PBEsol gives WHf2SiO8 [Pm] a formation energy of -2.85 eV per atom.
PBEsol gives PtPd2NiSi4 [Pm] (biaxially strained by -0.75% in the (001) plane) a longest distance from Si to its first shell of neighbours of 2.822 Å and a strain normal to the (001) plane of 0.812 %.
rSCAN gives Ca2IrO4 [Cmce] (remark: doubtful: it includes the strain energy of another functional's geometry) a formation energy of -2.24 eV per atom.
PET-OMat-S (machine-learned potential) gives ZrFeH2 [Cmmm] a formation energy of -0.24 eV per atom.
optB88-vdW+U gives ordered W0.75Mo0.25S2 [P-6m2] a theoretical smallest direct gap of 1.242 eV. Measurements on W0.75Mo0.25S2 (alloy, P63/mmc) find a band gap of 2.27 eV (1 layer, 300 K, scanning tunnelling spectroscopy).
PBE predicts that Na2Bi2S3Se [Imm2] (-3.6% uniaxial strain along [010], other dimensions held) has an energy relative to the unstrained cell of 14.60 meV/atom and a uniaxial stress, positive in tension of -5.498 GPa.
GW (G₀W₀@PBE) predicts that ordered AlSe0.75S0.25 [P3m1] (biaxially strained by +1.5% in the (0001) plane) has a theoretical band gap of 2.03 eV.
PBE gives Fe2Co3Ni3 [P4mm] (remark: doubtful: it includes the strain energy of another functional's geometry) a formation energy of -0.03 eV per atom.
r2SCAN gives MnFePd6 [Fm-3m] (biaxially strained by +3% in the (001) plane) a magnetic moment of 1.16 μB per atom.
LDA gives MgZnHf2O6 [R3] a density of 8.147 g/cm³, a mean distance to the nearest neighbour of 2.014 Å, a lattice constant a of 5.259 Å, a lattice constant c of 13.86 Å and a mean distance from the Hf site to its 6 nearest neighbours of 2.075 Å.
PBEsol gives cubic PbHfO3 [Pm-3m] (started as Pmmm) a density of 10.32 g/cm³, a mean distance to the nearest neighbour of 2.229 Å, a lattice constant a of 4.117 Å and a shortest distance from Pb to another atom of 2.911 Å.
TPSS gives Lu2Se3 [R-3c] (on the lattice of Lu2S3) (remark: doubtful: the result may have an error that comes from the set-up or the analysis) a hole mass (harmonic mean over directions) of 0.266 m_e.
PBE predicts that Nb2CN [P4/nmm] has a density of states within about 0.2 eV of the Fermi level of 0.432 states/eV per atom.
PBE+D3(BJ) predicts that YNbSe4 [P-6m2] has a formation energy of -0.90 eV per atom.
RPBE gives W2Mg3 [Fmmm] (remark: doubtful: it includes the strain energy of another functional's geometry) a formation energy of 0.42 eV per atom.
PBE+D4 predicts that MgAl3 [Cmmm] has a density of states within about 0.2 eV of the Fermi level of 0.355 states/eV per atom.
PBE+U gives V2SiO5 [Cmc2_1] a largest spin moment on one atom of 1.890 μB.
PBE predicts that YAl2Si2 [P-3m1] (uniaxially strained by +1.2% along [1-100]) has a volume of 20.2 Å³ per atom. In experiments on unstrained YAl2Si2 (P-3m1), the volume is 20.06 Å³/atom (diffraction).
PBEsol predicts that CuSbC2O6 [R-3] (pressure: 4.5 GPa) has a theoretical smallest direct gap of 1.074 eV.
r2SCAN gives Nb2RuCo3 [P6_3/mmc] a formation energy of -0.10 eV per atom.
PBE gives Ru5Rh [P-3m1] a volume of 13.8 Å³ per atom.
PBE+D3(BJ) predicts that RbGeBrI2 [Cm] (+2.4% uniaxial strain along [001]) has an electron effective mass of 0.25 electron masses.
rev-vdW-DF2 gives SbBN2 [Cmm2] a density of 5.246 g/cm³, a mean distance to the nearest neighbour of 1.621 Å, a lattice constant a of 2.807 Å, a lattice constant c of 5.862 Å and a mean distance from the Sb site to its 3 nearest neighbours of 2.147 Å.
LDA predicts that B1 tantalum carbide has a density of states within about 0.2 eV of the Fermi level of 0.308 states/eV per atom, a mean Fermi velocity of 9.666 10⁵ m/s, a shear modulus (Hill average) of 238.6 GPa, a Young's modulus (Hill average) of 586.3 GPa and an energy relative to the P-62m structure of -541.0 meV/atom. Measurements on it find a shear modulus of 221 GPa and a Young's modulus of 560 GPa.